DFT results

Crystal; Space group; System; measured; Theory; Remark; Result
Ga₃Te₂Se; -; two-dimensional crystal; -; HSE06@PBE; -; theoretical band gap 2.16 eV
Si; Ia-3; (110) surface, 4.7 Å film, hydrogen-capped; -; r²SCAN; -; "distance between the film's outermost nuclei other than H 4.559 Å; shortest distance between two atoms other than H 2.306 Å"
zinc-blende copper(I) chloride (110) surface; F4̄3m; 9.6 Å thick film; bulk CuCl (sphalerite, F-43m): band gap = 3.4 eV (4.2 K, direct); LDA; doubtful: the cells may differ in a second way, such as a distortion that only some of them made, so their differences needn't come from the stated change; theoretical smallest direct gap 1.057 eV
NbMo; I4₁/amd; -; -; PET-OMat-S (machine-learned potential); -; volume 16.9 Å³/atom
rock-salt sodium bromide (110) surface; -; 8.4 Å thick film; NaBr (Fm-3m): electron affinity = 0.4 eV (experimental parameter quoted from the review by Poole et al.); HSE06@PBE; -; electron affinity 2.07 eV
Cu₂InGaSe₄; I4̄2m; -; -; GGA-PBEsol; doubtful; "shear modulus (Hill average) 25.02 GPa; Young's modulus (Hill average) 66.79 GPa; Poisson's ratio (Hill average) 0.335; longitudinal speed of sound in a polycrystal 4.190 km/s; transverse speed of sound in a polycrystal 2.090 km/s; elastic Debye temperature 246.4 K"
Bi₄Sb₂S₉; -; two-dimensional crystal; -; vdW-DF-C09; -; ionization energy 6.08 eV
LiAgO; P4̄2m; neutral Li on the Ag site, simulation box of 24 atoms; -; GGA-PBE; -; "mean outward shift of the defect site's first shell of neighbours -0.265 Å; largest shift of a host atom 0.303 Å"
In₃Ga₂AlN₆; P3m1; neutral In on the Ga site (site 2 of 2), simulation box of 36 atoms; -; GGA-PBEsol; -; "mean outward shift of the defect site's first shell of neighbours 0.159 Å; largest shift of a host atom 0.161 Å"
Sn₂Ge₃SiN₈; Cm; neutral missing Sn atom (4-fold site), simulation box of 28 atoms; -; optB88-vdW; -; "net spin moment of the cell 3.984 μB; largest spin moment on one atom 0.574 μB"
Mg2CdZn3O6; P31m; (10-10) surface, 5.0 Å film; -; PET-OMat-S (machine-learned potential); -; surface energy 1.10 J/m2
HfTaSi; Fmmm; -; -; GGA-PBE; -; energy of formation -0.64 eV/atom
Li6PtPb2; P-62m; Sb substituting for Pb, 1 in 6; -; GGA-PBEsol; -; density of states within about 0.4 eV of the Fermi level 0.261 states/eV per atom
Cu₂TlSe₂ (101) surface; I4/mmm; 11.0 Å thick film; -; r²SCAN; -; work function 5.35 eV
Cu₂NiSn (100) surface; Pmmn; 4.3 Å thick film; -; PW91; -; work function 4.41 eV
ZrSnSe₄; P3̄m1; neutral Sn on the Zr site, simulation box of 24 atoms; -; HSEsol; -; theoretical gap between filled and empty levels 0.066 eV
ordered AlAs₀.₅Sb₀.₅; P3m1; -; -; GGA-PBE; -; volume 26.9 Å³/atom
AlInBPAs₂; C222₁; -; -; GGA-PBE; -; energy of formation -0.07 eV/atom
In4GaSb5; Imm2; (100) surface, 9.1 Å film; -; PW91; -; ionization energy 4.47 eV
Ti₂N₂O; Cc; N-site C (site 1 of 2), 8.33% C doping; -; r²SCAN; -; "theoretical widest gap near the Fermi level 0.795 eV; theoretical gap between filled and empty levels 0.795 eV"
ordered Cd₀.₅Hg₀.₅Te; Cm; -; -; WC; doubtful: it includes the strain energy of another functional's geometry; energy of formation -0.26 eV/atom
InGa2AlO6; Cm; -; -; GGA-PBE; doubtful: it includes the strain energy of another functional's geometry; energy of mixing from Ga3AlO6 and In3AlO6 in the Cm structure -11.85 meV/atom
CoFe (010) surface; Cmmm; 4.0 Å thick film; -; PET-OMat-S (machine-learned potential); -; surface energy 2.28 J/m2
CdO; F-43m; -; CdO (Fm-3m): optical gap = 2.5 eV; HSE; -; theoretical band gap 1.00 eV
InAlPAs (010) surface; Pm; 14.3 Å thick film; -; GGA-PBE; doubtful: it includes the strain energy of another functional's geometry; surface energy 0.63 J/m2
2H-molybdenum ditelluride; P6₃/mmc; two-dimensional crystal, 1 monolayer; -; GGA-PBE; doubtful: it includes the strain energy of another functional's geometry; energy of formation -0.28 eV/atom
rock-salt potassium iodide; -; neutral native I interstitial, in the potassium-rich limit, using a cell of 32 atoms; -; SevenNet-0 (machine-learned potential); -; defect formation energy 3.52 eV
GaAsP2Se6; R3; sheet, 4 layers; -; rVV10; doubtful; ionization energy 5.10 eV
GaTaTe4; P2/m; sheet, 2 layers; -; LDA; -; work function 5.08 eV
iron monoboride; -; (001)-cut slab, about 8 Å thick, with manganese in place of the outermost iron; -; GGA-PBE; -; "density of states within about 0.2 eV of the Fermi level 0.560 states/eV per atom; spin polarisation near the Fermi level -30.36 %; largest spin moment on one atom 3.013 μB"
Ta2O5; C2/m; -; Ta2O5 (Pmmm): volume = 12.73 Å³/atom (diffraction); GGA-PBE; -; volume 18.5 Å³/atom
Ti₂TaRuAl₈; Amm2; neutral Ta on the Ti site (site 2 of 2), 36-atom supercell, referenced to the pure elements; -; r²SCAN; doubtful: it includes the strain energy of another functional's geometry; defect formation energy 0.57 eV